| Compound | Space group | System | experiment | Method | Computed smallest direct gap [eV] |
|---|---|---|---|---|---|
| HgF2 | Pnma | - | - | DD-r2SCANH | 4.186 |
| SrTiO3 | R-3 | +3% biaxial strain in the (10-10) plane | unstrained SrTiO3 (cubic perovskite, Pm-3m): smallest direct gap 3.75 eV | optB88-vdW+U | 3.939 |
| cesium silver rhodium chloride Cs<sub>2</sub>AgRhCl<sub>6</sub> | Fm-3m | in the unit cell of Cs<sub>2</sub>KRhCl<sub>6</sub> | - | HISS+SOC | 3.149 |
| hafnium tin oxide HfSnO<sub>4</sub> | Cmmm | biaxial ε<sub>∥</sub> = +1%, (001) plane | - | HSE06 | 4.026 |
| CaY2O4 | Cmcm | - | - | DD-PBE0+SOC | 5.699 |
| yttrium scandium vanadium oxide YScV<sub>2</sub>O<sub>8</sub> | I-4 | biaxially strained by +1.5% in the (001) plane, cell otherwise fixed | - | MS-PBEl | 2.775 |
| ScSbO<sub>4</sub> | Cmmm | - | - | DSH | 4.727 |
| Ca<sub>4</sub>N<sub>2</sub>ClI | P-6m2 | - | - | PBEsol | 2.391 |
| potassium lithium arsenide KLi<sub>2</sub>As | R3m | - | - | B3LYP | 1.350 |
| Ga<sub>2</sub>SeTe<sub>2</sub> | Imm2 | - | Ga2SeTe2 (defect zincblende with ordered vacancy planes, F-43m): band gap 1.22 eV (optical transmission and reflectance) | HISS | 2.312 |
| Au<sub>2</sub>GeSiS<sub>4</sub> | Fmm2 | - | - | HISS+SOC | 2.126 |
| Ga<sub>4</sub>NP<sub>2</sub>As | P-4m2 | - | - | GW (G0W0@r2SCAN) | 1.138 |